DFT results

FeBr2 [P-3m1] | r2SCAN+D4 (remark: in its own antiferromagnetic order) | net spin moment 0.00 μB/atom [experimental value: saturation moment per atom 1.416 μB (in a saturating field, 4.2 K, magnetization above the metamagnetic transition at 3.15 T)]
YbFe2O4 [R-3m] | r2SCAN+D4 (remark: in its own antiferromagnetic order) | net spin moment 0.00 μB/atom
TbIG (Fe5Tb3O12) | DFT-PBEsol (remark: 4f moments left out) | net spin moment 0.25 μB/atom [experimental value: saturation moment per atom 0.91 μB (garnet, 0 K)]
ferberite (WFeO4) [No. 13] | revPBE (remark: in its own antiferromagnetic order) | net spin moment 0.00 μB/atom
HfMo2 [Fd-3m] | r2SCAN+rVV10 | net spin moment 0.00 μB/atom
A15 V3Ge [Pm-3n] | DFT-r2SCAN | net spin moment 0.12 μB/atom
α-Dy | PBE+D3 (remark: 4f moments left out) | net spin moment 0.00 μB/atom [experimental value: saturation moment per atom 10.4 μB (0 K)]
Fe2(SeO3)3 [P63/m] | PBE+D3 (remark: D3 may have made this false; in its own antiferromagnetic order) | net spin moment 0.00 μB/atom
Pd2TiIn intermetallic [No. 225] | BEEF-vdW | net spin moment 0.00 μB/atom
Cr5B3 (chromium boride) [No. 140] | optB88-vdW | net spin moment 0.00 μB/atom
pyrite-type MnS2 | revPBE+D3 (remark: D3 may have made this false; in its own antiferromagnetic order) | net spin moment 0.00 μB/atom
EuLiPSe4 [No. 40] | r2SCAN+D4 (remark: in its own antiferromagnetic order) | net spin moment 0.00 μB/atom
BaEu2ZnO5 (barium europium zinc oxide) [No. 62] | revPBE | net spin moment 1.33 μB/atom
FeCaSi2O6 [No. 15] | DFT-r2SCAN (remark: in its own antiferromagnetic order) | net spin moment 0.00 μB/atom
Mo5Ge3 (molybdenum germanide) [No. 193] | HSEsol | net spin moment 0.24 μB/atom
MnGeAs2 [No. 122] | DFT-HSE06 (remark: in its own antiferromagnetic order) | net spin moment 0.00 μB/atom
Ti2AlC MAX phase [P63/mmc] | vdW-DF-cx | net spin moment 0.00 μB/atom
zircon-type VCeO4 | optB88-vdW | net spin moment 0.17 μB/atom
FePb4Sb6S14 [No. 14] | BLYP (remark: it relaxed far from the starting structure; in its own antiferromagnetic order) | net spin moment 0.00 μB/atom
MnPd [Pm-3m] | r2SCAN+rVV10 (remark: in its own antiferromagnetic order) | net spin moment 0.00 μB/atom
thortveitite-type Mn2P2O7 [No. 12] | DFT-r2SCAN (remark: in its own antiferromagnetic order) | net spin moment 0.00 μB/atom
Ni2LuB2C [No. 139] | HSE06+D3 | net spin moment 0.06 μB/atom
Gd3Ga5O12 [Ia-3d] | optB88-vdW (remark: in its own antiferromagnetic order) | net spin moment 0.00 μB/atom
Sr2CuO2Br2 [I4/mmm] | HSEsol (remark: in its own antiferromagnetic order) | net spin moment 0.00 μB/atom
LaV2Al20 intermetallic [No. 227] | HSEsol | net spin moment 0.00 μB/atom
zircon-type VYbO4 | DFT-HSE06 | net spin moment 0.17 μB/atom
mullite-type Fe4Bi2O9 | r2SCAN+D3 (remark: D3 may have made this false; in its own antiferromagnetic order) | net spin moment 0.00 μB/atom
monoclinic CrS | AM05 (remark: in its own antiferromagnetic order) | net spin moment 0.00 μB/atom
D022 VPt3 [I4/mmm] | optB88-vdW (remark: in its own antiferromagnetic order) | net spin moment 0.00 μB/atom [experimental value: saturation moment per atom 0.025 μB (4.2 K, high-field magnetization to 150 kOe)]
Cr2N (chromium nitride) [No. 162] | r2SCAN+rVV10 (remark: in its own antiferromagnetic order) | net spin moment 0.00 μB/atom
AlB2-type CrB2 [No. 191] | optB86b-vdW (remark: in its own antiferromagnetic order) | net spin moment 0.00 μB/atom
EuSe2 (europium selenide) [No. 140] | DFT (LDA) (remark: in its own antiferromagnetic order) | net spin moment 0.00 μB/atom [experimental value: saturation moment per atom 2.333 μB (tetragonal, single crystal, in a saturating field, 2 K, isothermal magnetisation)]